Compound & Space group & Case & measured & Functional & Remark & Result \\
\hline
ZrSiC$_2$ & P3m1, no. 156 & - & - & SevenNet-0 (machine-learned potential) & - & bulk modulus 183 GPa \\
YPd$_2$Si$_2$ & I4/mmm, no. 139 & - & - & r²SCAN+rVV10 & - & electronic DOS in a window of about ±0.2 eV centered on the Fermi energy 0.456 states/eV per atom \\
ordered Sn$_{0.5}$Ge$_{0.5}$N & I$\bar{4}$2d, no. 122 & - & - & PET-OMat-S (machine-learned potential) & without LO-TO splitting & highest phonon wavenumber at q = 0 (without LO–TO splitting) 736 cm^-1 \\
ordered Sn$_{0.875}$Ge$_{0.125}$ & P$\bar{4}$3m, no. 215 & +1.5% biaxial strain parallel to (110), zero out-of-plane strain & - & r2SCAN meta-GGA & - & electronic DOS in a window of about ±0.2 eV centered on the Fermi energy 0.068 states/eV per atom \\
chromium sulfur bromide (CrSBr) & - & two-dimensional crystal & - & r2SCAN meta-GGA & - & maximum atom-resolved spin moment 3.063 μB \\
hexagonal boron nitride & - & pressurized to 4.5 GPa & BN (P63/mmc) at ambient pressure: volume = 9.04 Å³/atom (diffraction) & rev-vdW-DF2 & - & atomic volume 8.2 Å^3/atom \\
MnCd$_3$ & P4/mmm, no. 123 & - & - & vdW-DF2 & - & magnetic moment 0.00 Bohr magnetons per atom \\
BiSb5Te9 & - & sheet, +2% uniaxial strain in its plane, at right angles to a shortest lattice vector & - & GGA-PBE & - & in-plane strain perpendicular to the loading direction -0.442 % \\
HfWTi$_2$O$_8$ & C222, no. 21 & under biaxial strain of +3% in the (001) plane & - & PET-OMat-S (machine-learned potential) & - & atomic volume 13.2 Å^3/atom \\
SnS & Fm-3m & on the lattice of SnSe & unstrained SnS (Pnma): shear modulus = 14.5 GPa (ultrasonic pulse echo), Young's modulus = 39.6 GPa (ultrasonic pulse echo), Poisson's ratio = 0.251 (polycrystal, 97% dense, ultrasonic longitudinal and transverse speeds) & SevenNet-0 (machine-learned potential) & - & isotropic shear modulus μ (Hill approximation) 18.03 GPa; polycrystalline Young's modulus (Hill) 45.49 GPa; elastic stiffness c11 68.57 GPa; elastic stiffness c12 13.40 GPa; elastic stiffness c44 13.48 GPa; Poisson's ratio from the Hill-averaged bulk and shear moduli 0.262 \\
RbZnCrF$_6$ & Imma, no. 74 & - & - & PBE+U & - & maximum atom-resolved spin moment 2.910 μB \\
ordered Ga$_{0.5}$In$_{0.5}$N & P$\bar{4}$m2, no. 115 & pressurized to 1.5 GPa & - & GFN1-xTB (tight binding) & without LO-TO splitting & highest phonon wavenumber at q = 0 (without LO–TO splitting) 445 cm^-1 \\
Mg$_3$Zn$_2$CdTe$_6$ & P31m, no. 157 & - & - & MACE-MPA-0 (machine-learned potential) & - & E$_{form}$ -0.69 eV atom⁻¹ \\
V2O3 & Pnma & on the lattice of Ti2O3 & unstrained V2O3 (phase not stated): ordered moment = 1.2 μB (for V, antiferromagnetic insulating phase) & GGA-PBE & - & electronic DOS in a window of about ±0.4 eV centered on the Fermi energy 0.718 states/eV per atom; spin polarization near the Fermi level 66.39 %; maximum atom-resolved spin moment 1.699 μB \\
ordered KSn$_{0.5}$Ge$_{0.5}$Cl$_3$ & Pm, no. 6 & - & - & r2SCAN meta-GGA & - & lattice parameter a 5.713 Å; unit-cell parameter b 6.977 Å; lattice parameter c 7.844 Å; crystal density 2.665 g/cm3; average nearest-neighbor distance ⟨d$_{NN}$⟩ 2.583 Å; conventional-cell β 106.0 ° \\
Ti$_4$AlSi$_3$ & I4/mmm, no. 139 & - & - & PET-MAD-S 1.6 (machine-learned potential) & - & atomic volume 14.7 Å^3/atom \\
cadmium metagermanate (CdGeO$_3$) & R$\bar{3}$c, no. 167 & - & - & r2SCAN meta-GGA & - & hole conductivity effective mass (directional harmonic mean) 1.939 m0 \\
ordered Ga$_{0.5}$Al$_{0.5}$N & P3m1, no. 156 & - & - & PET-OMat-S (machine-learned potential) & - & elastic stiffness c44 100.9 GPa; Poisson's ratio from the Hill-averaged bulk and shear moduli 0.233; Vickers hardness (empirical model) 17.57 GPa; speed of sound (longitudinal, polycrystalline) 8.495 km/s; polycrystalline shear wave velocity 5.013 km/s; Debye temperature (elastic) 739.5 K \\
LiBGeO$_4$ & I$\bar{4}$, no. 82 & under biaxial strain of -2.4% in the (001) plane & - & GGA-PBEsol & - & strain energy per atom 4.722 meV atom⁻¹; average in-plane stress (tensile positive) -3.153 GPa \\
Bi$_2$FeAlO$_6$ & R3, no. 146 & [0001]–[11$\bar{2}$0] shear strain: +3.38% & - & GGA-PBEsol & - & average nearest-neighbor distance ⟨d$_{NN}$⟩ 1.989 Å; distance from bismuth to the closest atom in its first coordination shell 2.287 Å; maximum first-shell Bi–neighbour separation r$_{max}$ 2.512 Å \\
WIrO$_4$ & Cmmm, no. 65 & [010] axis strained uniaxially by -0.8% & - & revTPSS & - & electronic DOS in a window of about ±0.2 eV centered on the Fermi energy 0.263 states/eV per atom \\
Li2TaNbO6 & R3 & +1% biaxial strain in the (0001) plane & - & SevenNet-l3i5+D3(BJ) (machine-learned potential) & - & atomic volume 10.8 Å^3/atom \\
CaBaSn2O6 & P4/mmm & - & - & r2SCAN meta-GGA & - & atomic volume 13.6 Å^3/atom \\
RDP (RbH$_2$PO$_4$) & I$\bar{4}$2d, no. 122 & - & formation enthalpy = -1562.9 kJ/mol (298 K) & r2SCAN meta-GGA & - & E$_{form}$ -1.95 eV atom⁻¹ \\
stannic oxide (SnO$_2$) & P3$_2$21, no. 154 & lattice parameters set to TiO$_2$ values & unstrained SnO2 (rutile, P42/mnm): band gap = 3.5 eV & PBE0 & - & theoretical E$_g$ 4.37 eV \\
aluminum antimonide (AlSb) & Pa$\bar{3}$, no. 205 & - & AlSb (F-43m): volume = 28.86 Å³/atom (diffraction) & PET-MAD-S 1.6 (machine-learned potential) & - & atomic volume 27.0 Å^3/atom \\
nickel(II) telluride (NiTe) & P6$_3$/mmc, no. 194 & lattice parameters set to PdTe values & - & GGA-PBEsol & - & softest optical mode frequency at q = 0 (negative if unstable) 43.52 cm^-1 \\
WMnCo$_2$P$_2$ & Pmn2$_1$, no. 31 & - & - & GGA-PBEsol & - & electronic DOS in a window of about ±0.4 eV centered on the Fermi energy 0.754 states/eV per atom; spin polarization near the Fermi level 0.97 %; maximum atom-resolved spin moment 2.648 μB \\
CuBr2 & - & sheet & - & r²SCAN+rVV10 & doubtful: it relaxed to a cell whose proportions differ from the given one's by over 8% & softest optical mode frequency at q = 0 (negative if unstable) 58.32 cm^-1 \\
TlGaPAs & Pmm2 & +0.75% biaxial strain in the (001) plane & - & GGA-PBEsol & - & softest optical mode frequency at q = 0 (negative if unstable) 49.02 cm^-1 \\
In$_2$GeSiO$_7$ & Cm, no. 8 & - & - & MACE-MPA-0 (machine-learned potential) & - & softest optical mode frequency at q = 0 (negative if unstable) 96.11 cm^-1 \\
Sc$_2$BiSbSe$_4$Te$_2$ & - & two-dimensional crystal, ε$_{biax}$ = -1% in plane & - & HSE06 hybrid DFT & doubtful & EA 2.98 eV \\